DFT results

HSE12s+SOC run on orthorhombic Ge1 Hf1 Pt1 (space group Pnma), lattice parameters set to WPtGe values finished: calculated E_gap = 0.00 eV
r²SCAN run on BeCu2GeS4 (space group I-4) finished: volume = 17.1 Å³/atom
GGA-PBEsol run on monoclinic Ba1 O3 Sn1 (space group P2_1/m) finished: volume = 20.8 Å³/atom; vs lab value: Ba1 O3 Sn1 (Pm-3m): volume = 13.87 Å³/atom (diffraction)
GGA-PBEsol run on Sn2HgZnS4 (space group Cm) finished: reciprocal of the direction-averaged inverse hole effective mass = 0.589 m0
OFR2 run on TiPd2Ag4 (space group C2/m) finished: calculated E_gap = 0.00 eV
SevenNet-l3i5 (machine-learned potential) run on monoclinic ordered Rb2Na0.5Li0.5BP2 (space group Cm) finished: Hill-averaged shear modulus G_H = 6.41 GPa, polycrystalline Young's modulus (Hill) = 15.86 GPa, ν_VRH = 0.237, longitudinal sound speed in the polycrystalline material = 2.775 km/s, aggregate shear-wave velocity V_S = 1.630 km/s, Debye temperature Θ_D from the average sound velocity = 173.8 K
r²SCAN run on beta-WB (space group Cmcm), (001)-plane biaxial strain: +1.2% finished: a = 3.199 Å, length of lattice vector b = 8.552 Å, cell length c = 3.067 Å, ρ = 15.41 g/cm³, mean nearest-neighbour distance = 2.091 Å, shortest W–X distance (X in the first shell) = 2.329 Å; vs lab value: WB (Cmcm): a = 3.135, b = 8.454, c = 3.066 Å (on the paper's own axes); unstrained WB (orthorhombic high-temperature form, Cmcm): density = 15.73 g/cm³
MACE-MPA-0 (machine-learned potential) run on La3In4Ge2 (space group C2/m) finished: ΔE_f = -0.56 eV/atom
r²SCAN+D3(BJ) run on trigonal ordered GaTe0.5S0.5 (space group P3m1), ordering with P3m1 symmetry, 17% of pairs unlike finished: volume = 25.8 Å³/atom
GGA-PBEsol run on tetragonal Hf5 Mo1 Ni4 (space group P4/mmm) finished: elastic stiffness constant C33 = 218.6 GPa, elastic stiffness constant C44 = 52.74 GPa, ν_VRH = 0.362, longitudinal sound speed in the polycrystalline material = 4.253 km/s, aggregate shear-wave velocity V_S = 1.980 km/s, Debye temperature Θ_D from the average sound velocity = 263.6 K
LDA run on LuFeNO (space group P4/mmm), spins parallel finished: average DOS within approximately ±0.4 eV of the Fermi level = 0.665 states/eV per atom, near-E_F spin polarization = -72.28 %, largest local magnetic moment (spin contribution) = 3.257 μB
EAM (force field) run on tetragonal Co5 Fe7 Ni1 Pt1 (space group P4mm) (remark: doubtful: it relaxed to a cell whose proportions differ from the given one's by over 8%) finished: lowest q = 0 optical phonon frequency ν_opt (minus sign if imaginary) = 56.31 cm^-1
PBEsol+SOC run on hexagonal C1 Fe6 Si2 (space group P-62m), spin-polarized, FM finished: net magnetic moment μ = 1.28 μB per atom
PET-MAD-S 1.6 (machine-learned potential) run on cubic ordered RbMg0.5Zn0.5F3 (space group Fm-3m) finished: Hill-averaged shear modulus G_H = 44.45 GPa, polycrystalline Young's modulus (Hill) = 111.7 GPa, elastic stiffness constant C11 = 128.9 GPa, elastic stiffness constant C12 = 49.98 GPa, elastic stiffness constant C44 = 48.14 GPa, ν_VRH = 0.256
GGA-PBEsol run on hexagonal In5 S1 Sb3 (space group P6_3/mcm), lattice parameters set to Sc5Sb3S values finished: average DOS within approximately ±0.4 eV of the Fermi level = 0.415 states/eV per atom
CHGNet 0.3.0 (machine-learned potential) run on Mo7Co6 (space group R-3m), +4.5% uniaxial strain along [1-100], other dimensions held finished: E(ε) − E(0) = 21.01 meV per atom, uniaxial stress (tension positive) = 11.03 GPa